r2SCAN+U+rVV10 predicts that Ca4Ni3O8(O2)2 [P-1] (face: (0 0 1)) has an area-weighted mean surface energy from the Wulff construction of 1.23 J/m2, a largest {hkl} Wulff area fraction of 13 %, a flatness of the equilibrium crystal habit of 1.04, an elongation of the Wulff polyhedron of 1.12, a degree of sphericity of the equilibrium crystal habit of 0.94 and a formation energy of a 5 nm nanoparticle of -1.627 eV per atom.

r²SCAN predicts that Re₂O₇ [P2₁/m, No. 11] has an average volume per atom of 15.2 Å³/atom. As measured, Re2O7 (P212121) has a volume of 14.38 Å³/atom (diffraction).

r2SCAN+rVV10 predicts that ZnBeSe₂ [Pmn2₁, No. 31] has a B0 of 73 GPa.

r2SCAN+rVV10 predicts that SrCaZnBi₂ [Cmc2₁, No. 36] has an E_f of -0.85 eV per atom.

r2SCAN+U, scaled to measurement predicts that BaCaCdGa₂GeO₈ [Pc, No. 7] has a r2SCAN+U-derived photon energy of Mn(II) emission of 2.31 eV.

r2SCAN+rVV10 gives a (11-20)-oriented CaTb₆PtI₁₂ surface [R-3, No. 148] an adsorption energy of CO calculated with this run's functional of -0.59 eV and a bond length of adsorbed CO of 1.128 Å.

HSE06+D3 predicts that Mg₃CdTe₄ [P-43m, No. 215] has a magnetic moment per atom of 0.00 Bohr magnetons per atom.

r2SCAN+rVV10 predicts that Tl₇Pb₁₅Bi₅O [R3m, No. 160] has an average volume per atom of 29.8 Å³/atom.

r2SCAN+rVV10 predicts that a (210)-oriented CuAlS₂ surface [Pna2₁, No. 33] has a surface energy σ of 0.80 J/m2.

r²SCAN gives Sc₁₂AlSe₁₆ [P-4m2, No. 115] an average volume per atom of 22.2 Å³/atom.

the study of doping limits (r2SCAN, against HSE06's band edges) predicts that CuInMo₂O₈ [P-1, No. 2] has an n-type doping limit (E_CBM − EF) of 1.38 eV.

r2SCAN+rVV10 gives In₃SbS₂ [Pmn2₁, No. 31] a magnetic moment per atom of 0.00 Bohr magnetons per atom.

r²SCAN gives a (101)-oriented Ca₂₄CuMg₇O₃₂ surface [Fmmm, No. 69] a surface energy σ of 0.74 J/m2.

r2SCAN+rVV10 gives LiCuSiS₃ [Cc, No. 9] an average volume per atom of 18.2 Å³/atom.

r²SCAN predicts that interstitial N in HfZr2Ni2 [P4/mbm] has a binding energy Eb of one inserted N atom of 3.69 eV, an excess volume of the cell with one added N atom over the pristine cell of 1.3 Å3 and a change in the cell's net magnetic moment due to a single nitrogen interstitial of 0.00 Bohr magnetons.

r²SCAN predicts that V₂Ag₆C [R-3m, No. 166] has a magnetic moment per atom of 0.00 Bohr magnetons per atom.